{"formula": "Pb₃Sn₂ZnS₆", "sg": "No. 12", "xc": "r2SCAN", "bulk modulus [GPa]": 36}
{"formula": "ScGaInYN4", "sg": "Pm", "xc": "PET-OMat-S (machine-learned potential)", "bulk modulus [GPa]": 122}
{"formula": "LiTaF6", "sg": "P42/mcm", "xc": "PET-MAD-S 1.6 (machine-learned potential)", "bulk modulus [GPa]": 36}
{"formula": "ScY2Ga2N5", "sg": "Imm2", "xc": "PBEsol", "bulk modulus [GPa]": 140}
{"formula": "CsTcF₆", "sg": "No. 166", "xc": "PET-MAD-S 1.6 (machine-learned potential)", "bulk modulus [GPa]": 14}
{"formula": "MgZn₄S₃Se₂", "sg": "No. 44", "xc": "PET-OMat-S (machine-learned potential)", "bulk modulus [GPa]": 60}
{"formula": "KGaBr₆", "sg": "No. 1", "case": "constrained to the RbGaBr₆ lattice", "xc": "r2SCAN", "bulk modulus [GPa]": 5}
{"formula": "lanthanum orthotantalate (LaTaO₄)", "sg": "No. 141", "xc": "r2SCAN", "bulk modulus [GPa]": 120}
{"formula": "In₂NbSbO₈", "sg": "No. 3", "xc": "CHGNet 0.3.0 (machine-learned potential)", "bulk modulus [GPa]": 128}
{"formula": "CaMgZnSi₂", "sg": "No. 119", "case": "constrained to the CaAgZnSi₂ lattice", "xc": "PBEsol", "bulk modulus [GPa]": 84}
{"formula": "MgTiCl₆", "sg": "No. 148", "xc": "r2SCAN", "bulk modulus [GPa]": 28}
{"formula": "ZrTiNi2Si2", "sg": "P-4m2", "case": "on the lattice of ZrTiPt2Si2", "xc": "HSE06", "bulk modulus [GPa]": 75}
{"formula": "Sc4SbTe3", "sg": "Pmm2", "xc": "PBEsol", "bulk modulus [GPa]": 70}
{"formula": "Sr2Rh2Ru", "sg": "Immm", "xc": "PET-OMat-S (machine-learned potential)", "bulk modulus [GPa]": 74}
{"formula": "Ti₄Ag₃AuCd₈", "sg": "No. 139", "xc": "MACE-MPA-0 (machine-learned potential)", "bulk modulus [GPa]": 73}
{"formula": "TiCoNiZn", "sg": "No. 216", "xc": "GAM", "bulk modulus [GPa]": 145}
{"formula": "ScNiSb", "sg": "F-43m", "case": "on the lattice of LuNiSb", "xc": "r2SCAN", "bulk modulus [GPa]": 80}
{"formula": "MgSbTe₂Br", "sg": "No. 12", "xc": "PET-OMAD-S (machine-learned potential)", "bulk modulus [GPa]": 22}
{"formula": "rock-salt CaO", "sg": "Fm-3m", "xc": "PET-OMat-S (machine-learned potential)", "bulk modulus [GPa]": 108, "experimental value": "bulk modulus = 112.5 GPa (rock salt, 298 K, adiabatic, from single-crystal elastic constants, ultrasonic pulse)"}
{"formula": "La3Ru2Pb3", "sg": "C2/m", "xc": "PBEsol", "bulk modulus [GPa]": 72}
{"formula": "face-centered cubic titanium", "xc": "r2SCAN", "bulk modulus [GPa]": 112, "experimental value": "Ti (hcp alpha phase, P63/mmc): bulk modulus = 114 GPa (compression experiment)"}
{"formula": "HfTiNbSn", "sg": "P4mm", "xc": "PET-OMAD-S (machine-learned potential)", "bulk modulus [GPa]": 117}
{"formula": "YPd", "sg": "Cmcm", "xc": "MACE-MPA-0 (machine-learned potential)", "bulk modulus [GPa]": 80}
{"formula": "LuSeCl", "sg": "Pmmn", "xc": "PET-OMat-S+D3(BJ) (machine-learned potential)", "bulk modulus [GPa]": 30}